Computed values

Calculations on Ga2Al4Sb3As3 [P3m1] with HSEsol yield a theoretical E_gap of 0.9 eV.

With HSE12, we obtain for IrCo5 [#189] a theoretical E_gap of 0.0 eV.

Calculations on Mg3Sn2S2Te3 [#160] with r2SCAN0 yield a theoretical E_gap of 1.0 eV.

With TM, we obtain for ordered SrMgSi0.5Ge0.5 [#46] a theoretical E_gap of 0.0 eV.

With DD-r2SCANH, we obtain for scheelite-type ScVO4 [I41/a] (+1% biaxial strain in the (001) plane) a theoretical E_gap of 4.3 eV. As measured, unstrained ScVO4 (I41/amd) has an optical gap of 3.49 eV (77 K, lowest band of the luminescence excitation spectrum).

Calculations on Mg6MnAs2 [#189] (+1.5% [0001] uniaxial strain) with TM yield a theoretical E_gap of 0.0 eV.

Calculations on ordered RbO2I0.25Cl0.75 [#44] (-2% [010] uniaxial strain) with HSE06 yield a theoretical E_gap of 3.1 eV.

With HSE06, we obtain for ordered LaGe0.25Si0.75 [#25] (biaxially strained by +0.75% in the (001) plane) a theoretical E_gap of 0.0 eV.

With r2SCAN, we obtain for TiTaRu2Ga4 [#99] (fixed TiTaRu2Al4 cell) a theoretical E_gap of 0.0 eV.

Calculations on HfSnS2Te2 [P-3m1] (+2% biaxial strain in the (0001) plane, other dimensions held) with LDA yield a theoretical E_gap of 0.0 eV.

Calculations on BaMg6Ag4 [#187] with r2SCAN+D4 yield a theoretical E_gap of 0.0 eV.

With r2SCANh, we obtain for HgZn5Se4Te2 [#157] a theoretical E_gap of 1.5 eV.

With HSE06, we obtain for Ga2TeSe2 [#1] (biaxially strained by +1.2% in the (001) plane) a theoretical E_gap of 2.0 eV.

Calculations on HfCoGe [#62] (ε_biax = +2.4% in the (001) plane, all other strains zero) with PBEsol yield a theoretical E_gap of 0.0 eV.

Calculations on KLiMoO4 [#82] with HSE06 yield a theoretical E_gap of 6.3 eV.

With QSGW, we obtain for Rb2MgHgF6 [Fm-3m] a theoretical E_gap of 8.3 eV.